{"compound": "VRhPd2 intermetallic", "space_group": "P4/mmm", "method": "r²SCAN", "magnetic moment [μB per atom]": 0.00}
{"compound": "WBO3", "space_group": "R-3c", "method": "r²SCAN", "largest atomic moment [μB]": 1.48, "magnetisation [T]": 0.00, "lead of parallel spins over the best other order [meV per magnetic atom]": -49}
{"compound": "Ga5P6H3", "space_group": "P1", "method": "r²SCAN", "calculated band gap [eV]": 1.74}
{"compound": "Cs2Li2HfTe4 (cesium lithium hafnium telluride)", "space_group": "C222", "system": "gap: HSE06, wavelength: 589, thickness: 500", "method": "r²SCAN+rVV10", "calculated Kane energy of the transition across the least direct gap [eV]": 0.32}
{"compound": "BaHfCl6", "space_group": "Fddd", "method": "GGA-PBE", "volume [Å³ per atom]": 36.4}
{"compound": "Sr2CaWO6 (strontium calcium tungsten oxide)", "space_group": "C2/m", "method": "HSE", "calculated least direct gap [eV]": 4.58, "experimental value": "Sr2CaWO6 (double perovskite, P21/c): band gap = 3.51 eV (powder, optical gap quoted from earlier work)"}
{"compound": "Rb2PdBr5 (rubidium palladium bromide)", "space_group": "P4/mmm", "method": "HSEsol", "formation energy [eV per atom]": -1.20}
{"compound": "A15 Ta3Si", "space_group": "Pm-3n", "method": "r²SCAN", "bulk modulus [GPa]": 207}